DFT results

With DFT (r2SCAN), we obtain for ZrTa2Ga4 (I4/mmm) an ab-plane electron-phonon resistivity at 300 K of 38.08 μΩ·cm, a phonon resistivity ρ_ph parallel to c at T = 300 K of 42.12 μΩ·cm, a λ_ep of 0.211 and an electron mean free path λ (300 K) of 10.52 nm.
Calculations on TiCuAl (P4/nmm) with DFT (r2SCAN) yield an ab-plane electron-phonon resistivity at 300 K of 32.83 μΩ·cm, a phonon resistivity ρ_ph parallel to c at T = 300 K of 40.19 μΩ·cm, a λ_ep of 0.574 and an electron mean free path λ (300 K) of 6.566 nm.
With DFT (PBEsol), we obtain for Ta2Ga (I4/mmm) an ab-plane electron-phonon resistivity at 300 K of 43.45 μΩ·cm, a phonon resistivity ρ_ph parallel to c at T = 300 K of 25.97 μΩ·cm, a λ_ep of 0.467 and an electron mean free path λ (300 K) of 3.495 nm.
Calculations on ZrPdP (P-62m) with DFT (r2SCAN) (remark: doubtful) yield an ab-plane electron-phonon resistivity at 300 K of 168.8 μΩ·cm, a phonon resistivity ρ_ph parallel to c at T = 300 K of 118.0 μΩ·cm, a λ_ep of 1.217 and an electron mean free path λ (300 K) of 1.441 nm.
Calculations on IrRu3 (P6_3/mmc) with DFT (r2SCAN) yield an ab-plane electron-phonon resistivity at 300 K of 8.073 μΩ·cm, a phonon resistivity ρ_ph parallel to c at T = 300 K of 6.303 μΩ·cm, a λ_ep of 0.434 and an electron mean free path λ (300 K) of 7.838 nm.
Calculations on TiMo3Ga2C2 (P3m1) with DFT (r2SCAN) yield an ab-plane electron-phonon resistivity at 300 K of 25.80 μΩ·cm, a phonon resistivity ρ_ph parallel to c at T = 300 K of 307.4 μΩ·cm, a λ_ep of 0.596 and an electron mean free path λ (300 K) of 4.012 nm.
With DFT (r2SCAN), we obtain for Mo2P3 (P-6m2) an ab-plane electron-phonon resistivity at 300 K of 16.96 μΩ·cm, a phonon resistivity ρ_ph parallel to c at T = 300 K of 351.8 μΩ·cm, a λ_ep of 0.192 and an electron mean free path λ (300 K) of 12.54 nm.
With DFT (PBEsol), we obtain for α-titanium (P6_3/mmc) (remark: doubtful) an ab-plane electron-phonon resistivity at 300 K of 56.02 μΩ·cm, a phonon resistivity ρ_ph parallel to c at T = 300 K of 52.60 μΩ·cm, a λ_ep of 0.698 and an electron mean free path λ (300 K) of 2.424 nm. Experiment gives it a resistivity of 45.35 μΩ cm (α, hexagonal close-packed, single crystal, in the basal plane, 298 K), a resistivity of 48 μΩ cm (single crystal, along c, 273 K) and an electron–phonon coupling constant of 0.38 (hcp).